| crystal | symmetry | case | theory | remark | result | expt. |
|---|---|---|---|---|---|---|
| TaNbC2 | No. 166 | keeping the TaMoC2 lattice | WC | - | density of states within about 0.2 eV of the Fermi level 0.324 states/eV per atom; mean Fermi velocity 7.743 10⁵ m/s | - |
| Ag3Ga4 | Amm2 | - | DFT-PBEsol | - | formation energy 0.02 eV/atom | - |
| Ge3C | No. 11 | - | DFT-PBE | - | lowest optical phonon at the zone centre (negative if imaginary) -602.9 cm⁻¹ | - |
| simple cubic Sb | - | - | DFT-r2SCAN | - | highest zone-centre vibration of the computed cell 85.79 cm⁻¹ | - |
| Sc3InGa2N6 | No. 5 | - | PET-OMAD-S (machine-learned potential) | - | volume 10.9 Å³/atom | - |
| TiMo5 | No. 123 | under uniaxial strain of -1% in the [100] direction | CHGNet 0.3.0 (machine-learned potential) | - | volume 15.8 Å³/atom | - |
| HfTiNbN3 | No. 156 | - | MS2 | - | density of states within about 0.4 eV of the Fermi level 0.399 states/eV per atom | - |
| Mn2SnTiO6 | R3 | - | DFT (LDA) | - | density 5.818 g/cm³; mean distance to the nearest neighbour 1.975 Å; lattice constant a 5.163 Å; lattice constant c 13.81 Å; mean distance from the Sn site to its 6 nearest neighbours 2.073 Å | - |
| InAlN2 | No. 156 | under uniaxial strain of +2% in the [0001] direction | DFT-PBE | doubtful | mean electronic relative permittivity 6.972 | - |
| ZrSnSe4 | - | two-dimensional (2D) nanosheet, +0.75% in-plane biaxial strain | DFT-HSE06 | - | ionization energy 6.48 eV | - |
| C2Si3 | No. 44 | - | DFT-PBEsol | - | density of states within about 0.2 eV of the Fermi level 0.207 states/eV per atom | - |
| GaAlP2 | R3m | - | PET-OMat-S (machine-learned potential) | without LO-TO splitting | highest zone-center phonon frequency 428 cm-1 | - |
| FeNi | No. 123 | keeping the FePt lattice | DFT (LDA) | - | density of states within about 0.2 eV of the Fermi level 0.886 states/eV per atom; mean Fermi velocity 3.845 10⁵ m/s; spin polarisation near the Fermi level -61.26 %; largest spin moment on one atom 2.818 μB | unstrained Fe0.5Ni0.5 (alloy, Fm-3m): ordered moment 2.6 μB (for Fe, neutron diffraction and magnetometry) |
| MgZnW2O8 | No. 3 | - | MACE-MPA-0 (machine-learned potential) | - | volume 11.6 Å³/atom | - |
| NaSb2 | No. 227 | - | DFT-PBEsol | - | volume 29.4 Å³/atom | - |
| Fe2PAsSe6 | Cm | - | rev-vdW-DF2 | - | formation energy -0.16 eV/atom | - |
| YCI | - | two-dimensional (2D) nanosheet, +2.4% in-plane biaxial strain | DFT-PBE | - | work function 4.45 eV | - |
| spherocobaltite (CoCO3) | - | - | DFT-PBE | - | density 4.150 g/cm³; mean distance to the nearest neighbour 1.461 Å; lattice constant a 4.678 Å; lattice constant c 15.07 Å; mean distance from the Co site to its 6 nearest neighbours 2.118 Å | density 4.2159 g/cm³ (calcite type (cobalticalcite), 299 K, X-ray diffraction), a = 4.68 Å (cobaltocalcite) |
| SnPtS4 | No. 12 | (001) in-plane biaxial strain of -1.5% | GLLB-SC | - | calculated band gap 0.99 eV | - |
| zinc-blende CdSe | - | - | HSEsol | - | calculated smallest direct gap 1.420 eV | band gap 1.7 eV (zincblende, 300 K) |
| HfZrV2O8 | No. 21 | - | DFT-PBEsol | - | largest spin moment on one atom 0.989 μB | - |
| orthorhombic CrAs | - | - | SevenNet-0 (machine-learned potential) | - | volume 16.0 Å³/atom | volume 15.57 Å³/atom (diffraction) |
| InSbSeTe2 | - | sheet | DFT-HSE06 | - | calculated smallest direct gap 1.200 eV | - |
| HfZrCl8 | No. 3 | - | PBE+D3(BJ) | - | calculated smallest direct gap 3.624 eV | - |
| Na4Fe4PAs3 | No. 25 | - | PET-OMat-S (machine-learned potential) | - | formation energy -0.33 eV/atom | - |
| chalcopyrite ZnGeAs2 | - | under uniaxial strain of +1.5% in the [001] direction | PET-OMat-S (machine-learned potential) | - | volume 23.7 Å³/atom | unstrained ZnGeAs2 (I-42d): volume 22.40 Å³/atom (diffraction) |
| L12 MnPt3 | Pm-3m | - | revPBE | - | calculated band gap 0.00 eV | - |
| β-Sn3N4 | - | - | HSE06@PBE | - | calculated smallest direct gap 1.317 eV | Sn3N4 (Fd-3m): band gap 1.6 eV (powder, soft X-ray absorption and emission spectroscopy) |
| Nb3W4Mo | Cmm2 | +2% biaxial strain in the (001) plane, other dimensions held | DFT-PBE | - | density of states within about 0.2 eV of the Fermi level 0.663 states/eV per atom; energy relative to the unstrained cell 21.18 meV/atom; mean in-plane stress, positive in tension 10.09 GPa | - |
| demicheleite-(Cl) (BiSCl) | - | (001) in-plane biaxial strain of -0.5% | DFT (LDA) | - | hole mass (harmonic mean over directions) 0.609 m_e | - |
| AlB2N3 | No. 8 | (001) in-plane biaxial strain of -1.2% | rev-vdW-DF2 | - | lattice constant a 4.584 Å; lattice constant b 7.846 Å; lattice constant c 3.190 Å; density 2.824 g/cm³; mean distance to the nearest neighbour 1.510 Å; shortest distance from Al to its first shell of neighbours 1.827 Å | - |
| BiI | No. 216 | - | PBE+D3(BJ) | - | volume 51.3 Å³/atom | BiI (C2/m): volume 39.78 Å³/atom (diffraction) |